We ran r2SCAN meta-GGA on V₃C₂ (R3̄c, no. 167) (remark: metallic, and in good metals electrons carry most of the heat) and found that its electronic thermal conductivity κe at 300 K estimated using the Wiedemann-Franz law is 14 W/(m·K), its K/μ is 2.11, its longitudinal acoustic velocity is 8.80 km/s, its S-wave velocity VS is 4.74 km/s, its Debye-averaged speed of sound is 5.29 km/s, its T_Debye is 727 K and its minimum phonon thermal conductivity is 2.2 W/(m·K).
We ran r2SCAN meta-GGA on BaRhOF4 (Pbcm) and found that its electric field gradient Vzz at O is 8.65 ×10²¹ V/m², its EFG asymmetry parameter η at the O site is 0.14, its modulus of the oxygen nuclear quadrupole coupling e²Qq/h is 5.35 MHz and its max. NQR freq. (O) is 1.60 MHz.
When Sr5As2P6 (C2/m) is calculated with r²SCAN+rVV10, the average volume per atom is 26.2 Å³/atom.
We ran r2SCAN meta-GGA on CdRh₂La₂ (P4/mbm, no. 127) and found that its density of states at the Fermi level is 0.66 per eV per atom.
We ran r²SCAN+SOC on fluorite ZrO₂ and found that its SOC-induced valence-band spin splitting is 0.00 meV, its α (VB spin splitting) is 0.00 eV Å, its magnitude of the conduction-band spin splitting is 0.00 meV and its SOC-induced spin-splitting parameter α (conduction band) is 0.00 eV Å.
When V₃Ag₂SeS₆ (Amm2, no. 38) is calculated with r2SCAN meta-GGA, the electric field gradient Vzz at Ag is -11.7 ×10²¹ V/m², the EFG asymmetry parameter η at the Ag site is 0.67, the electric field gradient Vzz at Se is 62.8 ×10²¹ V/m² and the EFG asymmetry parameter η at the Se site is 0.03.
We ran r2SCAN meta-GGA on InMg₂La₃ (Cmmm, no. 65) and found that its formation energy is -0.31 eV atom⁻¹.
When SnPtNd (Pnma, no. 62) is calculated with r2SCAN meta-GGA, the 5p-projected electron count per Sn site in the occupied bands is 2.9 and the centre of gravity of the occupied Sn 5p states with respect to the Fermi energy is -2.83 eV.
When Ca4LaPd5 (P4/mmm) is calculated with r2SCAN meta-GGA, the real part of the dielectric constant at a wavelength of 633 nm is -9.5 and the imaginary part of the dielectric constant at a wavelength of 633 nm is 11.
When AgPd₂Si₄ (R3̄m, no. 166) is calculated with r2SCAN meta-GGA, the average volume per atom is 16.6 Å³/atom.
We ran r2SCAN meta-GGA on Co₂Cr₃N (P4₁32, no. 213) and found that its elastic stiffness constant C11 is 293 GPa, its elastic stiffness constant C12 is 117 GPa and its elastic stiffness constant C44 is 123 GPa.
When NbLaO₄ (P2/c, no. 13) is calculated with HSE06 hybrid DFT, the computed VBM–CBM gap is 4.94 eV. When NbLaO4 (monoclinic fergusonite, C2/c) is measured, the band gap is 4.35 eV (powder, UV-vis diffuse reflectance).
We ran r²SCAN+rVV10 on Ac₃LaS₆ (R3̄, no. 148) and found that its formation energy relative to the convex hull is 89 meV/atom, its atomization energy per atom is 5.89 eV atom⁻¹, its ρ is 5.18 g/cm³ and its ΔEf with SOC is -2.463 eV atom⁻¹.
When Zr₃MgC (Cmcm, no. 63) is calculated with r2SCAN meta-GGA, the unscreened Drude plasma energy is 2.87 eV, the smallest eigenvalue of the unscreened plasma frequency tensor is 1.91 eV, the position of the lowest plasmon resonance is 16.24 eV, the localised surface plasmon Q factor (−ε1/ε2) for 633 nm light is 0.16, the solar absorptance αs (opaque) is 48 % and the visible light transmittance of a 10 nm film is 37 %.
When Sn₂AlSr₃ (Pnma, no. 62) is calculated with r2SCAN meta-GGA, the strontium 4d density of states at the Fermi energy per eV per strontium atom is 0.16, the aluminum 3p density of states at the Fermi energy per eV per aluminum atom is 0.13, the tin 5s density of states at the Fermi energy per eV per tin atom is 0.009 and the tin 5p density of states at the Fermi energy per eV per tin atom is 0.19.
We ran r2SCAN meta-GGA on AgRh₅Ca₂B₂ (P4/mbm, no. 127) and found that its maximum ρλ over the transport axes is 28.3 ×10⁻¹⁶ Ω m².
When FeCaPoO₆ (P3̄1c, no. 163) is calculated with r²SCAN+U, the average electron effective mass is 3.30 m0.
We ran r²SCAN+rVV10 on Zn₂Ca₂SrSi₂ (R3̄m, no. 166) and found that its volume-normalized absorption cross section of a small nanosphere in water (400–700 nm) is 19 μm²/μm³ and its volume-normalized absorption cross section of a small nanosphere in water (700–1350 nm) is 6.9 μm²/μm³.
We ran r2SCAN meta-GGA on Yb3Ni13B2 (P6/mmm) and found that its mean Bader charge on ytterbium atoms is 1.47 e, its mean Bader charge on nickel atoms is -0.29 e and its mean Bader charge on boron atoms is -0.30 e.
We ran r2SCAN meta-GGA on Al₂Fe₆B (Fm3̄m, no. 225) and found that its average volume per atom is 11.8 Å³/atom.
We ran r²SCAN shifted to the HSE06 gap on PdZn₃Rb₂F₁₂ (R3̄m, no. 166) and found that its n(0) is 1.60, its electronic dielectric constant is 2.57, its 589 nm refractive index is 1.66, its optical birefringence (λ → ∞) is 0.029, its refractive-index anisotropy at 589 nm is 0.034 and its direct absorption edge (α = 1 μm⁻¹) is 2.80 eV.
We ran r²SCAN+rVV10 on ZrYTe₃ (C2/m, no. 12) and found that its centre of gravity of the occupied Te 5p states with respect to the Fermi energy is -3.41 eV.
When Zn₄Y₃Si₂ (C2/m, no. 12) is calculated with r2SCAN meta-GGA, the electric field gradient Vzz at Si is -1.38 ×10²¹ V/m² and the EFG asymmetry parameter η at the Si site is 0.58.
We ran r2SCAN meta-GGA on NpK₂F₆ (Immm, no. 71) and found that its ρ is 4.68 g/cm³.